First-principles data

* SrGa2(SeO3)4 [P-1]: r2SCAN volume 13.8 Å³/atom
* Ra2Ge [Fm-3m]: r2SCAN volume 46.9 Å³/atom
* K3SbO4 [P2/c]: r²SCAN+rVV10 volume 15.9 Å³/atom
* NdYBr3 [C2/m]: r²SCAN+rVV10 volume 30.9 Å³/atom
* Tl2Te3 [C2/c]: HSE06 volume 34.6 Å³/atom; vs experiment: Tl2Te3 (Cc): volume = 32.91 Å³/atom (diffraction)
* InCr4S8 [F-43m]: r2SCAN volume 19.6 Å³/atom
* ScSbTe3 [R3m]: r²SCAN+rVV10 volume 31.2 Å³/atom
* MgBeGe2P4 [I-4]: B3LYP volume 20.3 Å³/atom
* CaTe3O8 [P42/m]: r²SCAN+rVV10 volume 12.6 Å³/atom; vs experiment: CaTe3O8 (C2/c): volume = 13.37 Å³/atom (diffraction)
* MgTe2O5 [Pbcn]: r²SCANh volume 14.5 Å³/atom; vs experiment: volume = 14.44 Å³/atom (295 K, diffraction)
* Zr2NbC3 [Pnma]: r2SCAN volume 12.4 Å³/atom
* Ti3B4 [Immm]: r2SCAN volume 9.7 Å³/atom
* La2Al7 [C2/m]: r2SCAN volume 21.3 Å³/atom
* Bi3SbTe6 [R-3m]: HSE06+D3 volume 31.8 Å³/atom
* Sm2MgS4 [Fd-3m]: r²SCAN+rVV10 volume 25.7 Å³/atom
* La4Cu2O [C2/m]: r²SCAN+rVV10 volume 24.2 Å³/atom
* AgZnPS4 [Pna21]: r2SCAN volume 20.9 Å³/atom; vs experiment: volume = 20.59 Å³/atom (diffraction)
* Cu2MoSe4 [I-42m]: rev-vdW-DF2 volume 23.3 Å³/atom
* Li2BeSiO4 [C2221]: r2SCAN volume 9.0 Å³/atom; vs experiment: Li2BeSiO4 (Pc): volume = 8.88 Å³/atom (diffraction)
* gurimite (Ba3V2O8): r2SCAN volume 15.9 Å³/atom; vs experiment: volume = 15.79 Å³/atom (diffraction)
* Bi3W2SbO12 [P1]: r²SCAN+rVV10 volume 13.4 Å³/atom
* La2Cu5Ge3 [Ibam]: r2SCAN volume 17.8 Å³/atom
* ordered Sc2Te0.5S2.5 [C2/m]: r2SCAN volume 23.5 Å³/atom
* LiZr3Te6 [P-31m]: rev-vdW-DF2 volume 28.1 Å³/atom